First-principles data

Crystal & Space group & System & Method & Remark & Result & observed \\
\hline
Ru3Co3Ni & No. 160 & - & MACE-MPA-0 (machine-learned potential) & - & minimum optical phonon frequency ω_min at the Γ point (imaginary modes negative) 58.20 cm^-1 & - \\
MnFe2Pt2Pd7 & Pmm2 & - & PET-OMat-S (machine-learned potential) & - & Voigt–Reuss–Hill shear modulus 65.55 GPa; Hill-averaged Young's modulus 172.6 GPa; VRH Poisson's ratio 0.316; longitudinal sound velocity vl (polycrystalline) 4.483 km/s; transverse elastic wave velocity in the polycrystal 2.324 km/s; Debye temperature ΘD from the average sound velocity 315.1 K & - \\
WSSe & Cm & - & GLLB-SC & - & theoretical electronic band gap 1.36 eV & WSSe (P3m1): optical gap = 1.84 eV (film, 1 layer, photoluminescence band centre) \\
GeCSi2O8 & No. 5 & - & GGA-PBEsol & - & theoretical smallest direct gap 4.423 eV & - \\
ordered In0.5Ga0.5As & No. 39 & under uniaxial strain of -0.5% in the [001] direction & r2SCAN meta-GGA & - & V/N 25.4 Å³ per atom & - \\
CaPbHf2O6 & No. 25 & - & GGA-PBEsol & doubtful & electron band mass 0.87 m_0 & - \\
BAl3As4 & No. 38 & - & GGA-PBE & - & theoretical electronic band gap 0.43 eV & - \\
CaMgGe & F-43m & - & GGA-PBE & - & electron band mass 0.35 m_0 & - \\
BiAl3O6 & R3 & - & GGA-PBE & - & harmonic mean of the directional hole effective masses 1.896 m_0; Voigt–Reuss–Hill shear modulus 86.56 GPa; Hill-averaged Young's modulus 222.4 GPa; c11 333.2 GPa; c12 138.3 GPa & - \\
Cs2LiSbBr6 & P4/mmm & - & revPBE+D3(BJ) & - & V/N 35.1 Å³ per atom & - \\
BiSbSeTe2 & - & sheet, +1.5% biaxial strain in its plane & r²SCAN+D3(BJ) & doubtful & E_vac − E_CBM 4.69 eV & - \\
magnesium sulphide & No. 186 & (11-20) in-plane biaxial strain of -2.25% & PET-MAD-S 1.6+D3(BJ) (machine-learned potential) & - & strain energy 5.701 meV atom⁻¹; average in-plane normal stress (+ tensile, − compressive) -1.711 GPa & - \\
alpha-GeSe & Pnma & -1.5% uniaxial strain along [001] & DFT-LDA & doubtful & harmonic mean of the directional hole effective masses 0.386 m_0 & - \\
Pb3Ti2ZrO9 & P4/mmm & - & PBE0 & doubtful: the step to a band edge, which was taken from another method's bands, may not hold here & theoretical smallest direct gap 3.749 eV & - \\
magnesium silicon arsenide & No. 33 & - & GGA-PBEsol & - & V/N 23.5 Å³ per atom & - \\
HfZrSn2Se8 & - & sheet, on the lattice of HfZrSn2S8 & WC & - & E_vac − E_CBM 5.19 eV & - \\
WTi2VS8 & Cmm2 & - & DFT-LDA & - & density of states N(E) averaged over approximately EF ± 0.4 eV 0.575 states/eV per atom & - \\
h-boron nitride & No. 194 & under uniaxial strain of +0.8% in the [11-20] direction & GLLB-SC & - & theoretical smallest direct gap 6.343 eV & BN (hexagonal (h-BN), P63/mmc): smallest direct gap = 6.45 eV (film, doped, 300 K, photocurrent excitation spectroscopy) \\
InGaAlN3 & No. 156 & (11-20) in-plane biaxial strain of -1.5% & GGA-PBE & - & static k value 39.9 & - \\
HfTiSO & No. 156 & - & DFT-LDA & - & V/N 12.7 Å³ per atom & - \\
ordered Ge0.5Si0.5O2 & No. 65 & shear strain of +1.5% between the [001] and [010] directions & GGA-PBE & - & strain energy 0.924 meV atom⁻¹; shear stress σs 2.223 GPa & - \\
WC-type MoN & P-6m2 & - & GGA-PBE & - & V/N 10.2 Å³ per atom & MoN (P63mc): volume = 10.01 Å³/atom (diffraction) \\
AsSbSTe2 & - & nanosheet, both in-plane lattice constants changed by +1.5% & LAK & doubtful & ionization potential 6.15 eV & - \\
Pb2TiSnO6 & No. 107 & under biaxial strain of +1.5% in the (001) plane, other dimensions fixed & GGA-PBE & - & harmonic mean of the directional hole effective masses 0.794 m_0; strain energy 4.453 meV atom⁻¹; average in-plane normal stress (+ tensile, − compressive) 3.442 GPa & - \\
Sn5Mg3O8 & No. 99 & - & rev-vdW-DF2 & - & calculated density 4.668 g/cm³; ⟨dNN⟩ 2.137 angstrom; cell parameter a 3.913 angstrom; unit-cell parameter c 18.45 angstrom; mean bond length between the Mg site and its 4 nearest neighbours 1.976 angstrom & - \\
SrMnSi2 & No. 139 & under 2 GPa pressure & GGA-PBE & - & theoretical electronic band gap 0.00 eV & - \\
ordered Ge0.75Si0.25 & No. 187 & under uniaxial strain of +2% in the [0001] direction & GFN1-xTB (tight binding) & - & minimum optical phonon frequency ω_min at the Γ point (imaginary modes negative) 44.77 cm^-1 & - \\
Pb2ZrSnO6 & No. 99 & - & r2SCAN meta-GGA & - & electron band mass 0.35 m_0 & - \\
TaVS5 & No. 107 & at the lattice parameters of TaNbS5 & LAK & - & theoretical electronic band gap 0.00 eV & - \\
TiNiAl & No. 38 & - & DFT-LDA & - & magnetic moment 0.10 μB per atom & - \\
TiHI & No. 194 & - & GGA-PBEsol & - & density of states N(E) averaged over approximately EF ± 0.2 eV 0.959 states/eV per atom; spin polarization P close to the Fermi level 99.85 %; largest atomic spin magnetic moment 1.754 μ_B & - \\
YLuO3 & P3m1 & +1.5% biaxial strain in the (0001) plane & LAK & doubtful & electron band mass 0.87 m_0 & - \\